* WSeO6 (space group Pmm2): GGA-PBEsol formation energy per atom -1.12 eV/atom
* CdTiO3 (space group Imma): SevenNet-l3i5 (machine-learned potential) formation energy per atom -2.22 eV/atom; vs expt.: CdTiO3 (R-3): formation enthalpy = -1231 kJ/mol (298 K, Barin's thermochemical tables)
* Co2 Cu1 (space group I4/mmm): SevenNet-0 (machine-learned potential) formation energy per atom 0.67 eV/atom
* Cl1 Cu1 Sb1 Sc1 (space group R3m): DFT-LDA (remark: doubtful: it includes the strain energy of another functional's geometry) formation energy per atom -0.74 eV/atom
* Bi1 Hf2 K1 O6 (space group Amm2): GGA-PBEsol formation energy per atom -2.79 eV/atom
* PtNi3SiGe3 (space group Pm): GGA-PBE formation energy per atom -0.39 eV/atom
* Al1 As1 B1 Sb1 (space group Pmm2): MACE-MPA-0 (machine-learned potential) (remark: doubtful: it relaxed to a cell whose proportions differ from the given one's by over 8%) formation energy per atom 0.10 eV/atom
* I2 P2 Sb2 Sn1 (space group R3m): PET-MAD-S 1.6 (machine-learned potential) formation energy per atom 0.07 eV/atom